Calculations on Cs2HfI6 (P-3m1) with r²SCAN yield an E_form of -1.44 eV/atom. Calculations on In1 Sn1 Te1 (No. 166) with vdW-DF3-opt2 yield an E_form of -0.16 eV/atom. With r2SCAN+rVV10, we obtain for KLi2Cu3As2 (R-3m) an average volume per atom of 19.1 A^3/atom. With r2SCAN+rVV10, we obtain for Mn2 S1 Se1 (No. 166) an E_form of -0.99 eV/atom. Calculations on Fe1 Li4 Sb2 (No. 129) with r2SCAN, averaged at 300 K yield a mean hole effective mass m_h* of 1.08 m0. Calculations on Ba2P2Se6 (barium hexaselenohypodiphosphate) (No. 14) with HSE06 yield a theoretical minimum direct band gap of 3.22 eV. In the lab, CsYCdSe3 (Cmcm) shows an optical gap of 2.54 eV (for light along the 11.1 Å axis, at an unstated temperature, by optical absorption, on a single crystal). With DD-r2SCANH with spin-orbit coupling, we obtain for CsYCdSe3 (Cmcm) a theoretical bandgap of 3.69 eV. Calculations on GaI3Cl6 (R-3) with rev-vdW-DF2 yield an E_form of -0.59 eV/atom. Calculations on Cl1 Co2 I1 Se2 (No. 25) with r2SCAN+rVV10 yield a theoretical bandgap of 0.00 eV. Calculations on Hf1 Ru3 Ti2 (No. 123) with r²SCAN yield an average volume per atom of 15.2 A^3/atom. With r2SCAN+rVV10, we obtain for Cd1 Cl1 N1 O3 (No. 4) an average volume per atom of 14.8 A^3/atom. Calculations on C1 Pb1 Th3 (No. 221) (wavelength: 450, thickness: 10) with PBEsol, from the optical spectrum yield a free-carrier plasma energy of 4.62 eV. Calculations on BiGaO3 (Pc) with r²SCAN yield a piezoelectric d coefficient for hydrostatic loading of 25.0 pC/N, a maximum shear piezoelectric coefficient of 107.9 pC/N and a k²_max (thickness-shear mode) of 33.9 %. Calculations on YThP2 (R-3m) with r²SCAN yield an E_form of -1.81 eV/atom. With r2SCAN+rVV10, we obtain for Hf1 N2 Zn1 (No. 186) an E_form of -1.23 eV/atom. Calculations on AuGaO3 (Pmma) (gap: HSE06, wavelength: 589, thickness: 500) with HSE06 (with PBE's spin-orbit coupling added) yield a theoretical difference between the minimum direct and fundamental band gaps including spin–orbit coupling of 0.22 eV.